## UWN4 (P4/mmm, tetragonal), (001)-plane biaxial strain: +1.5%
r²SCAN results
lattice parameter a: 3.650 Å
unit-cell parameter c: 5.029 Å
ρ: 11.85 g cm⁻³
mean nearest-neighbour distance: 2.193 Å
minimum distance from N to its nearest neighbors: 2.181 Å
maximum distance from N to its first-shell neighbors: 2.640 Å

## kesterite-type Cu2ZnGeS4
r²SCAN results
lattice parameter a: 5.307 Å
unit-cell parameter c: 10.52 Å
ρ: 4.409 g cm⁻³
mean nearest-neighbour distance: 2.273 Å
minimum distance from Cu to its nearest neighbors: 2.281 Å
maximum distance from Cu to its first-shell neighbors: 2.304 Å
measured: a = 5.342, c = 10.51 Å (X-ray diffraction); Cu2ZnGeS4 (tetragonal): density 4.3561 g/cm³ (from lattice parameters, X-ray)

## MgAu5Ag2 (I4/mmm, tetragonal)
r²SCAN results
lattice parameter a: 4.074 Å
unit-cell parameter c: 16.70 Å
ρ: 14.68 g cm⁻³
mean nearest-neighbour distance: 2.881 Å
minimum distance from Ag to its nearest neighbors: 2.881 Å
maximum distance from Ag to its first-shell neighbors: 2.959 Å

## Ag2HgSiS3Te (Cm, monoclinic), (010)-plane biaxial strain: -1%
HSE06 results
lattice parameter a: 8.163 Å
lattice parameter b: 8.124 Å
unit-cell parameter c: 7.077 Å
ρ: 5.688 g cm⁻³
mean nearest-neighbour distance: 2.335 Å
minimum distance from Si to its nearest neighbors: 2.126 Å

## Cd2Sn2ZnSe5 (R3m, rhombohedral), P = 3 GPa
r²SCAN results
lattice parameter a: 3.998 Å
unit-cell parameter c: 49.30 Å
ρ: 6.734 g cm⁻³
mean nearest-neighbour distance: 2.807 Å
minimum distance from Se to its nearest neighbors: 2.679 Å
maximum distance from Se to its first-shell neighbors: 2.931 Å

## Y2Ni8SiGe (Immm, orthorhombic), (001)-plane biaxial strain: +1%
r²SCAN results
lattice parameter a: 5.069 Å
lattice parameter b: 7.968 Å
unit-cell parameter c: 8.137 Å
ρ: 7.559 g cm⁻³
mean nearest-neighbour distance: 2.433 Å
minimum distance from Ni to its nearest neighbors: 2.360 Å

## La9Co2NiBi3 (P-3m1, trigonal), -2.4% uniaxial deformation along [1-100]
r²SCAN results
lattice parameter a: 7.455 Å
unit-cell parameter c: 9.321 Å
ρ: 7.463 g cm⁻³
mean nearest-neighbour distance: 2.843 Å
minimum distance from Co to its nearest neighbors: 2.493 Å
maximum distance from Co to its first-shell neighbors: 2.702 Å

## La6TiNbBi10 (P-31m, trigonal)
r²SCAN results
lattice parameter a: 9.837 Å
unit-cell parameter c: 6.453 Å
ρ: 9.408 g cm⁻³
mean nearest-neighbour distance: 3.132 Å